Q: What does PBEsol give for CdMg2S2Se (R3m)?
A: The lowest optical phonon at the zone centre (negative if imaginary) is 43.46 cm⁻¹.

Q: What does SCAN give for K2Ca2I5Br (Amm2) (remark: doubtful: it includes the strain energy of another functional's geometry)?
A: The energy of mixing from KCaBr3 and KCaI3 in the Cmcm structure is -1.929 meV/atom.

Q: What does LAK give for vacancy-ordered double perovskite Cs2ZrBr6 (Fm-3m)?
A: The calculated band gap is 3.18 eV.
Experimentally, Cs2ZrBr6 (Fm-3m) has an optical gap of 3.76 eV (nanostructure, UV-visible absorption onset).

Q: What does rVV10 give for beta-arsenic(III) telluride (R-3m) (under biaxial strain of -0.8% in the (0001) plane)?
A: The energy relative to the unstrained cell is 0.887 meV/atom and the mean in-plane stress, positive in tension is -0.622 GPa.